Calculated properties

## Cd3B2Si3C2 in P-6m2
DFT-PBE results
E$_{form}$: 0.7 eV/atom

## MnFeNi in I4mm, -1.5% biaxial strain in the (001) plane
DFT-PBEsol results
remark: doubtful
DOS within ~0.2 eV of E$_F$: 1.188 states/eV per atom
mean Fermi velocity ⟨v$_F$⟩: 2.687 10⁵ m/s
spin polarization ratio near the Fermi energy: -17.32 %
maximum atom-resolved spin moment: 1.651 Bohr magnetons
strain energy per atom: 5.828 meV per atom
half-trace of the in-plane stress tensor (compression negative): -5.901 GPa

## AsNbO4 in Pna21
HSE06@PBE results
calculated E$_{gap}$: 4.5 eV

## VP$_2$ in C2/m
vdW-DF-C09 results
remark: doubtful
DOS within ~0.2 eV of E$_F$: 0.156 states/eV per atom

## Pb$_2$Sb$_2$O$_5$ in P$\bar{3}$m1
DFT (LDA) results
E$_{form}$: -1.0 eV/atom

## ZrGe2SiO8 in C2
DFT-PBE results
electron effective mass m*: 0.70 mₑ

## GaP
PET-MAD-S 1.6 (machine-learned potential) results
hardness (Vickers, empirical estimate): 7.416 GPa
longitudinal acoustic velocity (polycrystalline average): 5.888 km s⁻¹
isotropic aggregate V$_S$: 3.446 km s⁻¹
elastic-constant Debye temperature T$_D$: 417.6 K
experimental value: Knoop hardness 9.5 GPa, longitudinal speed of sound 6.32 km/s (298 K), transverse speed of sound 3.75 km/s, Debye temperature 460 K (cubic)

## stishovite (SiO$_2$)
LAK results
calculated E$_{gap}$: 6.4 eV
experimental value: optical gap 8.75 eV (single crystal, 290 K, optical absorption threshold)

## Mg2EuYNi8 in R3m
PBE+U results
average volume per atom: 14 A^3/atom

## TiVO$_4$ in P$\bar{4}$2$_1$m, +1% biaxial strain in the (001) plane
CHGNet 0.3.0 (machine-learned potential) results
average volume per atom: 11 A^3/atom

## Al$_3$InSb$_2$As$_2$ in Pmm2
DFT-PBEsol results
lowest q = 0 optical phonon frequency ν$_{opt}$ (minus sign if imaginary): 45.41 cm^-1

## γ-Si3N4 in Fd-3m
PET-OMat-S (machine-learned potential) results
Hill shear modulus: 248.9 GPa
Hill-averaged Young's modulus: 585.8 GPa
C$_{11}$: 524.9 GPa
C$_{12}$: 190.9 GPa
C$_{44}$: 325.2 GPa
ν (Hill average): 0.177
experimental value: shear modulus 247.5 GPa (cubic spinel (gamma), ceramic, Brillouin scattering), Young's modulus 583.8 GPa (cubic spinel (gamma), ceramic, Brillouin scattering), Poisson's ratio 0.28 (γ, 298 K)

## corundum-type In$_2$O$_3$ in R$\bar{3}$c, +1.5% uniaxial strain along [11-20]
DFT-PBEsol results
strain energy per atom: 1.578 meV per atom
axial stress under uniaxial loading (tensile positive): 2.787 GPa

## anti-CdCl2-type Cs$_2$O, +2% biaxial strain in the (0001) plane, other dimensions held
DFT-PBEsol results
total (electronic + ionic) dielectric constant: 12

## TaNbP2 in Pc, +0.75% biaxial strain in the (001) plane
DFT-PBEsol results
strain energy per atom: 2.178 meV per atom
half-trace of the in-plane stress tensor (compression negative): 3.132 GPa

## SnPbSeTe in P4/mmm
DFT-PBEsol results
remark: doubtful: it includes the strain energy of another functional's geometry
E$_{form}$: -0.3 eV/atom

## HgBr in I4/mmm
MACE-MPA-0+D3(BJ) (machine-learned potential) results
average volume per atom: 32 A^3/atom
experimental value: volume 30.00 Å³/atom (diffraction)

## In$_2$GaAlS$_6$ in P$\bar{6}$m2
DFT-PBEsol results
remark: without LO-TO splitting
highest optical phonon frequency at Γ: 443 cm^-1

## fluorite MgF2 in Fm-3m
PET-MAD-S 1.6+D3(BJ) (machine-learned potential) results
Hill shear modulus: 42.58 GPa
Hill-averaged Young's modulus: 114.6 GPa
C$_{11}$: 314.5 GPa
C$_{12}$: 29.13 GPa
C$_{44}$: 12.93 GPa
experimental value: MgF2 (P42/mnm): Young's modulus 137 GPa; MgF2 (rutile, P42/mnm): shear modulus 54.31 GPa (single crystal, 298 K, Hill average from single-crystal constants, ultrasonic pulse)

## EuCoNiBi$_2$ in P4/nmm
PBE+U results
average volume per atom: 23 A^3/atom

## ZrTiN$_2$ in C2/m, -4.5% uniaxial strain along [001]
PET-MAD-S 1.6 (machine-learned potential) results
average volume per atom: 11 A^3/atom

## PbZrO$_3$ in P4mm
GLLB-SC results
orientationally averaged effective hole mass (harmonic average): 0.729 mₑ

## PrCoPd in Cmcm
DFT-PBE results
average volume per atom: 21 A^3/atom

## 1T-SnSe$_2$ in P$\bar{3}$m1, +2.4% biaxial strain in the (0001) plane
revPBE+D3(BJ) results
remark: without LO-TO splitting
highest optical phonon frequency at Γ: 232 cm^-1